First-principles data

- GeSe, 2D sheet, at the lattice parameters of GeTe: LDA electron effective mass 0.14 mₑ
- ordered ZnSe0.5S0.5 (space group P-4m2), biaxial ε∥ = -1%, (001) plane: CHGNet 0.3.0 (machine-learned potential) (remark: without LO-TO splitting) highest Γ-point phonon frequency 255 cm-1
- PbZnS2 (space group P-6m2): r²SCAN near-Fermi-level density of states (DOS, window half-width ≈ 0.2 eV) 0.104 states/eV per atom
- Sn4C3Ge (space group P-43m): MACE-MPA-0 (machine-learned potential) bulk modulus B0 102 GPa
- Ba2CeZrO6 (space group P4/mmm), +1.2% uniaxial strain parallel to [110]: SevenNet-0 (machine-learned potential) E(ε) − E(0) 1.387 meV atom⁻¹, stress along the uniaxial loading direction (positive for tension) 2.201 GPa
- Hf2Sn2SeS7 (space group P1), biaxial ε∥ = +1%, (001) plane: PBEsol lattice constant a 5.991 Å, cell parameter along the b axis 6.431 Å, cell parameter along the c axis 6.375 Å, mass per unit volume 6.075 g cm⁻³, average nearest-neighbor distance ⟨dNN⟩ 2.552 Å, shortest center-to-vertex distance in the S coordination polyhedron 2.507 Å
- Mn2FeNi (space group P4/mmm): PBEsol net spin moment 1.85 μ_B/atom
- TaCo2Sn (space group Fm-3m): PBEsol (remark: doubtful: the cell is unstable against strain in DFT) second-order elastic constant C11 173.1 GPa, second-order elastic constant C12 232.0 GPa, second-order elastic constant C44 86.68 GPa
- rock-salt YBi (space group Fm-3m): CHGNet 0.3.0 (machine-learned potential) bulk modulus B0 47 GPa
- SnSSe, sheet: HSE03 (remark: doubtful) CBM depth below vacuum 5.21 eV
- wurtzite Si0.5Ge0.5 (space group P63mc): r²SCAN volume per atom 21.3 Å³/atom
- PdNi2 (space group I4/mmm): EAM (force field) volume per atom 12.4 Å³/atom
- TiTe2 (space group P63/mmc), at the lattice parameters of MoTe2: rev-vdW-DF2 density of states at the Fermi energy 0.678 states/eV per atom
- MnCo2Ni (space group P4/mmm): MACE-MPA-0 (machine-learned potential) volume per atom 11.4 Å³/atom
- M-type LuTaO4 (space group C2/c), at 5 gigapascals: SevenNet-l3i5 (machine-learned potential) volume per atom 11.6 Å³/atom [experimental value: LuTaO4 (P2/c) at ambient pressure: volume 11.92 Å³/atom (diffraction)]
- Si5Ge7 (space group P3): GFN1-xTB (tight binding) lowest ω_opt(Γ) (< 0 if imaginary) 59.79 cm-1
- Y3LiAg2Mg3 (space group Amm2): PBEsol near-Fermi-level density of states (DOS, window half-width ≈ 0.2 eV) 0.887 states/eV per atom
- LiAgCl2 (space group R-3m), +0.8% uniaxial strain along [1-100]: HSE06@PBE calculated direct gap Eg,dir 4.580 eV
- Na2SeO3 (space group P321), biaxial ε∥ = +1.5%, (0001) plane: PET-OMat-S (machine-learned potential) E(ε) − E(0) 2.106 meV atom⁻¹, average of the two in-plane principal stresses (tension taken as positive) 1.433 GPa
- ordered W0.25Mo0.75Te2 (space group Imm2), biaxial ε∥ = -0.5%, (010) plane: rev-vdW-DF2 (remark: doubtful) hole effective mass (harmonic mean over directions) 0.660 mₑ
- MgLa2ZrO6 (space group P21/c), +1.5% uniaxial strain along [100]: PBEsol E(ε) − E(0) 1.718 meV atom⁻¹, stress along the uniaxial loading direction (positive for tension) 3.002 GPa
- CaCdF4 (space group R-3m), biaxial ε∥ = +0.75%, (10-10) plane: LDA E(ε) − E(0) 0.679 meV atom⁻¹, average of the two in-plane principal stresses (tension taken as positive) 1.181 GPa
- Na2TaNbO6 (space group R3): SevenNet-0 (machine-learned potential) volume per atom 12.4 Å³/atom
- MgLu2O4 (space group I4/mmm), on the lattice of MgSc2O4: PBE electron effective mass 0.37 mₑ
- high quartz (SiO2), biaxial ε∥ = -0.75%, (10-10) plane: non-SCC DFTB (tight binding) volume per atom 12.9 Å³/atom [experimental value: unstrained SiO2 (P6222): volume 13.23 Å³/atom (diffraction)]
- Rb4Fe3HgF12 (space group R-3m): r²SCAN net spin moment 0.60 μ_B/atom
- SmLaRh2Pt2 (space group Imm2): r²SCAN calculated electronic band gap 0.00 eV
- CuIn2 (space group Fm-3m): LAK formation energy -0.06 eV per atom
- CsRbGeBrI5 (space group Imm2): PET-OMAD-S (machine-learned potential) Hill-averaged shear modulus GH 4.30 GPa, Hill Young's modulus EH 11.62 GPa, ν_VRH 0.352, polycrystalline longitudinal sound velocity 1.974 km/s, transverse elastic wave velocity in the polycrystal 0.943 km/s, Debye temperature ΘD from the average sound velocity 93.57 K
- Ti3SiC4 (space group P-43m), at the lattice parameters of Sn3SiC4: PBEsol hole effective mass (harmonic mean over directions) 1.470 mₑ
- Nb2CrSi6 (space group C222): MACE-MPA-0 (machine-learned potential) formation energy -0.45 eV per atom
- rocksalt RbH (space group Fm-3m), biaxial ε∥ = -3%, (001) plane: LDA volume per atom 23.2 Å³/atom [experimental value: unstrained RbH (Fm-3m): volume 27.35 Å³/atom (298 K, diffraction)]